Computed values

## CaRu2SiGe (I4mm, no. 107), fixed CaCo2SiGe cell
r2SCAN results
density of states within about 0.2 eV of the Fermi energy: 0.625 states/eV per atom
orientationally averaged unscreened plasma frequency: 4.568 eV
basal-plane Drude plasma energy ħω_p: 4.905 eV
Drude plasma frequency for light polarized along c: 3.803 eV
ρ_0λ averaged over transport directions: 10.26 10⁻¹⁶ Ω m²
resistivity–mean free path product in the basal plane: 9.273 10⁻¹⁶ Ω m²

## Ta2SbAsO10 (P-4, no. 81)
SevenNet-0 (machine-learned potential) results
polycrystalline shear wave velocity: 2.759 km/s
Θ_D (elastic): 381.2 K

## TaRuFe4 (F-43m)
r2SCAN results
remark: doubtful
lowest ω_opt(Γ) (< 0 if imaginary): 132.4 cm-1

## anatase TiO2
PBEsol results
calculated electronic band gap: 2.11 eV
experiment: band gap = 3.2 eV (anatase)

## Ca2HgP2 (I4/mmm, no. 139)
PET-OMat-S (machine-learned potential) results
bulk modulus B: 38 GPa

## Ba4SiP (P4/mmm, no. 123)
GAM results
formation energy from the elements: -0.12 eV/atom

## In2O3 (R-3), +2.25% shear strain between [11-20] and [1-100]
PBEsol results
remark: doubtful
mean electronic dielectric constant ε_∞: 4.841
direction-averaged n(0): 2.200
experiment: unstrained In2O3 (Ia-3): electronic permittivity = 3.95, refractive index = 2.043 (single crystal, at 800 nm)

## TiMn2 (I4/mmm, no. 139)
HSE06 results
lowest ω_opt(Γ) (< 0 if imaginary): 235.2 cm-1

## BaAg2SiSe4 (I222)
PET-OMat-S (machine-learned potential) results
bulk modulus B: 31 GPa

## MnO (Cmc2_1, no. 36), -2% (001) biaxial strain
vdW-DF-cx results
magnetization M: 0.00 μ_B/atom

## CuAlSSe (Cc)
LDA results
electron band mass: 0.16 mₑ

## K2ScTlI6 (R3, no. 146)
r2SCAN results
remark: without LO-TO splitting
maximum zone-center phonon frequency (no LO-TO splitting): 188 cm-1

## CsScS2 (P63/mmc)
LDA results
C33: 121.0 GPa
C44: 33.64 GPa
Poisson's ratio from the Hill-averaged bulk and shear moduli: 0.254
isotropic aggregate V_P: 4.910 km/s
polycrystalline shear wave velocity: 2.820 km/s
Θ_D (elastic): 323.0 K

## Hf2WCu (P4/mmm, no. 123)
PBEsol results
volume per atom: 17.2 A^3/atom

## CaZrO3 (Cmcm, no. 63)
MACE-MPA-0 (machine-learned potential) results
bulk modulus B: 131 GPa
experiment: CaZrO3 (Pnma): bulk modulus = 154 GPa (high-pressure diffraction)

## Cd2Zn4S3Se3 (P3m1, no. 156)
PET-MAD-S 1.6 (machine-learned potential) results
remark: without LO-TO splitting
maximum zone-center phonon frequency (no LO-TO splitting): 322 cm-1